tetragonal strontium titanium trioxide (I4/mcm), (100) facet, slab thickness = 11.1 Å by PBE -> conduction band minimum below the vacuum level 3.7 eV [expt.: SrTiO3 (perovskite, Pm-3m): electron affinity = 4.1 eV (single crystal)]
Ge3Sn (R3m), (11-20) surface, 8.5 Å film, hydrogen-capped by PBE -> ionization energy 4.5 eV